DFT results

With HSE06+D3, we obtain for BiSbSeTe2 (space group #10) a volume of 31.5 Å^3/atom.
Calculations on Ti2PdSi2(100) surface (space group #127) (9.3 Å thick film) with r2SCAN+SOC yield a density of electronic states g(E) within roughly 0.2 eV on either side of the Fermi level of 0.759 states/eV per atom.
Calculations on IrAlO4 (space group #14) with r2SCAN yield a volume of 9.8 Å^3/atom.
Calculations on Pt(Ag) (site 2 of 4) in Ag7Cu2 (space group #164) (1/28 substitution) with r2SCAN yield a density of electronic states g(E) within roughly 0.4 eV on either side of the Fermi level of 0.260 states/eV per atom.
With HSE06+D3(BJ), we obtain for a sheet of ZrVTe4 (space group #10) (2-layer slab) a work function of 5.39 eV.
Calculations on Hg3S2Se(11-20) surface (space group #156) (4.2 Å thick film) with WC yield an electron affinity (EA) of 3.79 eV.
With r2SCAN+SOC, we obtain for the (001) surface of BeTlCl3 (space group C2/m) (10.5 Å film) a calculated Eg of 4.33 eV.
Calculations on Y4InSnC2(11-20) surface (space group #187) (5.4 Å thick film) with HSE06 (remark: doubtful) yield a work function of 2.94 eV.
Calculations on SrN (space group C2/m) with r2SCAN yield a separation of the closest pair of atoms of 1.210 Å.
Calculations on Zn substituting for Tl in Tl2CrFeF6 (space group I4/mmm) (1 in 6) with r2SCAN yield an energy of substitution of 1.98 eV.
Calculations on neutral V(Zn) in La2CdZnAs2O2 (space group #115) (32-atom supercell, referenced to the pure elements) with r2SCAN (remark: doubtful) yield a defect formation energy of 1.29 eV.
With r2SCAN+D3(BJ), we obtain for Y2CI2 (space group P-3m1) an a of 3.857 Å and a lattice parameter c of 10.49 Å. In the lab, Y2CI2 (P-3m1) shows a = 3.922, c = 10.404 Å.